compound, symmetry, system, method, result, experiment
alpha-cristobalite SiO2, P41212, "(001) surface, 7.1 Å film", SCAN, calculated smallest direct gap 3.952 eV, "bulk SiO2 (P42/mnm): optical gap = 8.75 eV (single crystal, 290 K, optical absorption threshold)"
Sn2Ge5Si, R3m, "neutral germanium-on-tin antisite (next to 4 Ge), 32-atom cell", DFT-PBE, electronic density of states near the Fermi level (within about 0.4 eV) 0.093 states/eV per atom, -
Ti3CN2, P-3m1, "neutral Ti vacancy (next to 3 C and 3 N), 24-atom cell, from the pure elements", DFT-r2SCAN, E_form 5.31 eV, -
C11b TaNi2, -, -, DFT-PBEsol, lattice parameter a 3.135 Å; c lattice constant 7.795 Å, "a = 3.16, c = 7.95 Å (Cr2Al type, X-ray powder diffraction)"